Computed values

Experiment gives AlN (P63mc) a bulk modulus of 207.9 GPa (wurtzite). According to DFT-LDA, 2H-AlN has a bulk modulus B of 211 GPa.